Computed values

Experimentally, unstrained AgGaO2 (Pna21) has a volume of 13.59 Å³/atom (293 K, diffraction). At the DFT (PBEsol) level, α-silver gallate [R-3m] (-1% axial strain in the [11-20] direction) shows a volume of 11.8 Å³/atom.
At the vdW-DF3-opt1 level, Ge3Bi2SeTe5 [R3m] shows a volume of 29.0 Å³/atom.
According to PET-OMat-S+D3(BJ) (machine-learned potential), TiS2Br2 [C2/m] has a volume of 23.1 Å³/atom.
According to AM05, NiCu4 [I4/m] has a volume of 11.1 Å³/atom.
According to DFT (PBEsol), SrAu2GeSn [Imm2] has a volume of 22.5 Å³/atom.
At the PET-OMat-S (machine-learned potential) level, calcium dioxide [Immm] (pressurized to 10 GPa) shows a volume of 12.0 Å³/atom.
When ZnSnAs2 (I-42d) is measured, the volume is 25.04 Å³/atom (diffraction). At the DFT (PBEsol) level, ZnSnAs2 [R3m] shows a volume of 24.9 Å³/atom.
At the MACE-MPA-0 (machine-learned potential) level, Ta3Ru4Cu [Pmmm] shows a volume of 15.2 Å³/atom.
According to DFT (LDA), LiAuH2 [R-3m] (-1% axial strain in the [11-20] direction) has a volume of 9.7 Å³/atom.
According to DFT (r2SCAN), InGa2AlO6 [R-3] ((0001) in-plane biaxial strain of +0.75%) has a volume of 10.6 Å³/atom.
According to DFT (PBEsol), TaNbC [P31m] has a volume of 13.7 Å³/atom.
According to MACE-MPA-0 (machine-learned potential), TaW4Ru [P-3m1] has a volume of 16.0 Å³/atom.
At the MACE-MPA-0 (machine-learned potential) level, SrPt2Al9 [P6/mmm] shows a volume of 19.3 Å³/atom.
At the DFT (r2SCAN) level, ScLa [P-3m1] shows a volume of 30.8 Å³/atom.
According to PET-MAD-S 1.6 (machine-learned potential), Al5P2As3 [I-4m2] (at 1.5 GPa) has a volume of 21.5 Å³/atom.
At the PET-OMAD-S (machine-learned potential) level, Mg2Pt4Ag2B [I4/mmm] shows a volume of 15.0 Å³/atom.
According to DFT (PBEsol), LT-TiPtGe ((110) in-plane biaxial strain of +3%) has a volume of 17.8 Å³/atom.
According to r²SCAN+D3(BJ), InAl3AsSb3 [Cm] (at 2 GPa) has a volume of 27.6 Å³/atom.
At the optPBE-vdW level, ordered Ga0.2Sc0.8N [I-4] shows a volume of 14.1 Å³/atom.
At the DFT (LDA) level, ordered Sn0.25Ge0.75 [P3m1] (-1% axial strain in the [11-20] direction) shows a volume of 24.9 Å³/atom.
According to DFT (r2SCAN), SiN2 [Pa-3] (+1.5% uniaxial strain along [110]) has a volume of 7.4 Å³/atom.
According to vdW-DF3-opt2, Ba2Ag2S2Se [C2/m] has a volume of 27.9 Å³/atom.
At the DFT (LDA) level, ZrCo3B [Pm-3m] shows a volume of 10.9 Å³/atom.
According to DFT (PBEsol), B2AsP [P3m1] (3 + 3 superlattice) has a volume of 12.6 Å³/atom.
At the DFT (r2SCAN) level, InGa3P2Sb2 [P-4m2] ((001) in-plane biaxial strain of -2%) shows a volume of 25.2 Å³/atom.
According to hybrid DFT (HSE06), BaCaNi2Si2 [P4mm] has a volume of 23.3 Å³/atom.
At the SCAN level, MgYPt2Si2 [P-3m1] shows a volume of 17.1 Å³/atom.
At the DFT (PBEsol) level, CdHg4SSe4 [I-4m2] shows a volume of 28.0 Å³/atom.
In experiments on CdSe (P63mc), the volume is 28.05 Å³/atom (diffraction). According to bond-order (force field), wurtzite CdSe [P63mc] has a volume of 27.6 Å³/atom.
According to TPSS, Ge2SiC [P-4m2] (pressurized to 3 GPa) has a volume of 16.4 Å³/atom.
According to DFT (PBEsol), Zn5S3Te2 [C2] (+1.5% uniaxial strain along [010]) has a volume of 22.4 Å³/atom.
According to MACE-MPA-0 (machine-learned potential), ZnAl2GeO6 [R3] has a volume of 9.4 Å³/atom.